Simulation summary

When NbAs (I41md) is measured, the highest zone-centre phonon is 275 cm⁻¹ (body-centred tetragonal, non-centrosymmetric (C4v), single crystal, 300 K, Raman spectroscopy).
Task: estimate the PBEsol result for NbAs (space group I41md) (remark: without LO-TO splitting).
Answer: maximum zone-center phonon frequency (no LO-TO splitting) 274 cm-1

Task: estimate the PBEsol result for TiNb3 (space group P4/mmm) (remark: without LO-TO splitting).
Answer: maximum zone-center phonon frequency (no LO-TO splitting) 236 cm-1

Task: estimate the PBEsol result for Ti2TaWN2 (space group P4mm) (remark: without LO-TO splitting).
Answer: maximum zone-center phonon frequency (no LO-TO splitting) 581 cm-1

Q: What does optB88-vdW give for Na2Te (space group Fm-3m) (remark: without LO-TO splitting)?
A: The maximum zone-center phonon frequency (no LO-TO splitting) is 173 cm-1.

In the lab, KCl (Fm-3m) shows a highest zone-centre phonon of 145.4 cm⁻¹.
Q: What does PET-OMAD-S (machine-learned potential) give for rock salt KCl (space group Fm-3m) (remark: without LO-TO splitting)?
A: The maximum zone-center phonon frequency (no LO-TO splitting) is 135 cm-1.

Q: What does MACE-MPA-0 (machine-learned potential) give for WSiC2 (space group P3m1) (remark: without LO-TO splitting)?
A: The maximum zone-center phonon frequency (no LO-TO splitting) is 653 cm-1.

Q: What does MACE-MPA-0 (machine-learned potential) give for TaWMoRu (space group F-43m) (remark: without LO-TO splitting)?
A: The maximum zone-center phonon frequency (no LO-TO splitting) is 214 cm-1.

In experiments on unstrained CdF2 (Fm-3m), the highest zone-centre phonon is 315 cm⁻¹ (300 K, Raman scattering).
Q: What does PBEsol give for fluorite CdF2 (space group Fm-3m) ((001) biaxial strain, ε = +1.5%) (remark: without LO-TO splitting)?
A: The maximum zone-center phonon frequency (no LO-TO splitting) is 314 cm-1.

Experimentally, BP (zinc blende, F-43m) at ambient pressure has a highest zone-centre phonon of 794 cm⁻¹ (300 K, Raman scattering).
Q: What does PBEsol give for zinc-blende BP (space group F-43m) (at 12 GPa) (remark: without LO-TO splitting)?
A: The maximum zone-center phonon frequency (no LO-TO splitting) is 862 cm-1.

Q: What does PBEsol give for Ta3VC2 (space group P3m1) (remark: without LO-TO splitting)?
A: The maximum zone-center phonon frequency (no LO-TO splitting) is 679 cm-1.

Measurements on unstrained ZnTe (zinc blende, F-43m) find a highest zone-centre phonon of 177 cm⁻¹ (single crystal, 300 K, off-resonance Raman).
Task: estimate the PBEsol result for wurtzite ZnTe (space group P6_3mc) ((0001) biaxial strain, ε = -3.6%) (remark: without LO-TO splitting).
Answer: maximum zone-center phonon frequency (no LO-TO splitting) 198 cm-1

Q: What does PET-OMAD-S (machine-learned potential) give for γ-CuTi-type ZrAg (remark: without LO-TO splitting)?
A: The maximum zone-center phonon frequency (no LO-TO splitting) is 212 cm-1.

Q: What does PET-OMat-S (machine-learned potential) give for Zr3WN4 (space group Pm-3m) (remark: without LO-TO splitting)?
A: The maximum zone-center phonon frequency (no LO-TO splitting) is 499 cm-1.

In experiments on unstrained AlAs (zinc blende, F-43m), the highest zone-centre phonon is 363 cm⁻¹ (Raman).
Task: estimate the PBEsol result for zinc blende AlAs (uniaxial strain ε = -0.8% along [001]) (remark: without LO-TO splitting).
Answer: maximum zone-center phonon frequency (no LO-TO splitting) 355 cm-1

Q: What does PET-MAD-S 1.6 (machine-learned potential) give for beta1-Ni3Si (remark: without LO-TO splitting)?
A: The maximum zone-center phonon frequency (no LO-TO splitting) is 327 cm-1.

Q: What does LDA give for L12 ScAl3 (under an applied pressure of 2.5 GPa) (remark: without LO-TO splitting)?
A: The maximum zone-center phonon frequency (no LO-TO splitting) is 358 cm-1.

Q: What does PBEsol give for Li3Sb (space group Fm-3m) (-1% uniaxial strain along [111]) (remark: without LO-TO splitting)?
A: The maximum zone-center phonon frequency (no LO-TO splitting) is 357 cm-1.

Task: estimate the PBEsol result for NaZnAs (space group P4/nmm) (remark: without LO-TO splitting).
Answer: maximum zone-center phonon frequency (no LO-TO splitting) 227 cm-1

Task: estimate the PBEsol result for marcasite-type FeSe2 (space group Pnnm) (remark: without LO-TO splitting).
Answer: maximum zone-center phonon frequency (no LO-TO splitting) 327 cm-1

Q: What does PBEsol give for PbBrCl (space group P4/nmm) (remark: without LO-TO splitting)?
A: The maximum zone-center phonon frequency (no LO-TO splitting) is 179 cm-1.

Q: What does PBEsol give for CsCdH3 (space group Pm-3m) (remark: without LO-TO splitting)?
A: The maximum zone-center phonon frequency (no LO-TO splitting) is 897 cm-1.

In the lab, NaCoO2 (R-3m) shows a highest zone-centre phonon of 586 cm⁻¹ (powder, Raman scattering).
Task: estimate the LDA result for O3-type NaCoO2 (remark: without LO-TO splitting).
Answer: maximum zone-center phonon frequency (no LO-TO splitting) 597 cm-1

Task: estimate the PBEsol result for NaTl-type LiCd (space group Fd-3m) (remark: without LO-TO splitting).
Answer: maximum zone-center phonon frequency (no LO-TO splitting) 335 cm-1

As measured, ZnSe (zinc blende, F-43m) at ambient pressure has a highest zone-centre phonon of 205 cm⁻¹ (powder, 300 K, Raman scattering).
Task: estimate the PBEsol result for cubic ZnSe (under an applied pressure of 0.5 GPa) (remark: without LO-TO splitting).
Answer: maximum zone-center phonon frequency (no LO-TO splitting) 214 cm-1

As measured, FeS2 (Pnnm) has a highest zone-centre phonon of 455 cm⁻¹ (Raman scattering).
Task: estimate the PET-OMAD-S (machine-learned potential) result for orthorhombic FeS2 (remark: without LO-TO splitting).
Answer: maximum zone-center phonon frequency (no LO-TO splitting) 459 cm-1

Q: What does PBEsol give for NaCl-type YS (uniaxial strain ε = -1% along [110]) (remark: without LO-TO splitting)?
A: The maximum zone-center phonon frequency (no LO-TO splitting) is 302 cm-1.

Task: estimate the PET-OMAD-S (machine-learned potential) result for α-Ti (space group P63/mmc) (remark: without LO-TO splitting).
Answer: maximum zone-center phonon frequency (no LO-TO splitting) 228 cm-1

Q: What does PBEsol give for CuAu-type NaBi (remark: without LO-TO splitting)?
A: The maximum zone-center phonon frequency (no LO-TO splitting) is 161 cm-1.

In experiments on TaAs2 (C2/m), the highest zone-centre phonon is 286 cm⁻¹ (by Raman scattering, on a single crystal).
Task: estimate the PBEsol result for TaAs2 (space group C2/m) (remark: without LO-TO splitting).
Answer: maximum zone-center phonon frequency (no LO-TO splitting) 279 cm-1

When BN (hexagonal, AA' stacking, P63/mmc) is measured, the highest zone-centre phonon is 1366 cm⁻¹ (Raman spectroscopy).
Task: estimate the PBEsol result for w-BN (space group P63mc) (remark: without LO-TO splitting).
Answer: maximum zone-center phonon frequency (no LO-TO splitting) 1116 cm-1

Q: What does PBEsol give for HfVWC2 (space group R3m) (remark: without LO-TO splitting)?
A: The maximum zone-center phonon frequency (no LO-TO splitting) is 680 cm-1.

Task: estimate the PBEsol result for NbTiMo2 (space group Fm-3m) (remark: without LO-TO splitting).
Answer: maximum zone-center phonon frequency (no LO-TO splitting) 275 cm-1